First-principles data

LaCoAl$_{2}$ (Cmmm), +3% biaxial strain parallel to (001), zero out-of-plane strain / GGA-PBE / mean nearest-neighbour distance 2.705 Å / shortest Al–neighbor distance in the first coordination shell 2.473 Å / distance from aluminum to the furthest atom in its first coordination sphere 2.740 Å
CdZnGa$_{4}$O$_{8}$ (F$\bar{4}$3m), -1.2% (110) biaxial strain / SevenNet-l3i5 (machine-learned potential) / ΔE vs. the undeformed cell 2.756 meV atom⁻¹ / average in-plane stress (tensile positive) -3.230 GPa
aurous iodide (AuI) (P4$_{2}$/ncm) / r²SCAN+rVV10 (remark: without LO-TO splitting) / maximum zone-center phonon frequency (no LO-TO splitting) 200 1/cm
Nb6InPb (Pm-3), +1.5% biaxial strain in the (001) plane / GGA-PBEsol / electronic density of states near the Fermi level (within about 0.2 eV) 1.433 states/eV per atom / ΔE vs. the undeformed cell 5.002 meV atom⁻¹ / average in-plane stress (tensile positive) 3.355 GPa
Nb2VN3 (P-3m1) / GGA-PBEsol / electronic density of states near the Fermi level (within about 0.2 eV) 0.601 states/eV per atom
15R-carborundum (R3m), -0.5% (0001) biaxial strain / GFN1-xTB (tight binding) / conduction-band effective mass 0.55 m₀ [experiment: unstrained SiC (15R, R3m): electron mass = 1 m_e]
Cd$_{2}$ZnS$_{3}$ (P3m1) / Stillinger-Weber (force field) / polycrystalline shear modulus in the Voigt-Reuss-Hill approximation 40.11 GPa / Hill Young's modulus E$_{H}$ 101.8 GPa / C$_{11}$ 133.5 GPa / C$_{12}$ 45.32 GPa / C$_{13}$ 42.75 GPa / C$_{33}$ 133.5 GPa
Heusler LiAg$_{2}$In / GGA-PBE / minimum optical phonon frequency ω$_{min}$ at the Γ point (imaginary modes negative) 87.76 1/cm
rock-salt CsCl (Fm-3m) / r²SCAN+D4 (remark: without LO-TO splitting) / maximum zone-center phonon frequency (no LO-TO splitting) 103 1/cm [experiment: CsCl (Pm-3m): highest zone-centre phonon = 101 cm⁻¹ (film, far-infrared transmission)]
Ge3Si (R3m), -0.75% biaxial strain in the (0001) plane / GGA-PBEsol / ΔE vs. the undeformed cell 1.547 meV atom⁻¹ / average in-plane stress (tensile positive) -1.402 GPa
SrZn$_{2}$P$_{2}$ (P$\bar{3}$m1) / PET-MAD-S 1.6 (machine-learned potential) / minimum optical phonon frequency ω$_{min}$ at the Γ point (imaginary modes negative) 91.97 1/cm
PtTe2 (P-3m1), at 4.5 GPa / PBE+D3(BJ) / electronic density of states near the Fermi level (within about 0.2 eV) 0.414 states/eV per atom / intraband plasma frequency ω$_{p}$ (isotropic average) 5.409 eV / unscreened plasma energy in the basal plane 5.683 eV / free-carrier plasma energy in the c direction 4.816 eV / mean ρ$_{0}$ × λ over crystal directions 14.20 10⁻¹⁶ Ω m² / ρλ figure of merit for basal-plane transport 13.42 10⁻¹⁶ Ω m² [experiment: PtTe2 (P-3m1) at ambient pressure: plasma energy = 3.43 eV (in the basal plane, 10 K, Drude-Lorentz fit to infrared conductivity)]